{"formula": "CaCo2P2", "sg": "I4/mmm", "xc": "PBE", "total magnetic moment per atom [μ_B/atom]": 0.23}
{"formula": "Sn", "sg": "I4_1/amd", "xc": "PBEsol", "V/N [Å^3/atom]": 35.4, "lab value": "Sn (I4/mmm): volume = 29.51 Å³/atom (diffraction)"}
{"formula": "(11-20) ordered HgS0.5Se0.5 surface", "sg": "P3m1", "case": "film thickness 4.3 Å", "xc": "HSEsol", "electron affinity (EA) [eV]": 3.81}
{"formula": "LiZr2Sb3", "sg": "P-4m2", "xc": "LDA", "V/N [Å^3/atom]": 21.9}
{"formula": "(10-11) Ba2N surface", "sg": "R-3m", "case": "film thickness 16.8 Å", "xc": "AM05", "E_surf [J m⁻²]": 0.47}
{"formula": "WS2", "sg": "P6_3/mmc", "case": "2D sheet, 2 layers thick", "xc": "SCAN", "VBM depth below vacuum [eV]": 5.52, "lab value": "WS2 (R3m): ionisation energy = 5.74 eV (film, 1 layer)"}
{"formula": "Li2NbBiO6", "sg": "R-3", "xc": "PBEsol", "static dielectric constant": 38.7}
{"formula": "(110) zinc-blende AlP surface", "sg": "F-43m", "case": "film thickness 3.9 Å", "xc": "HSE06@PBE", "computed direct gap E_g,dir [eV]": 3.231, "lab value": "bulk AlP (zincblende, F-43m): smallest direct gap = 3.62 eV (298 K)"}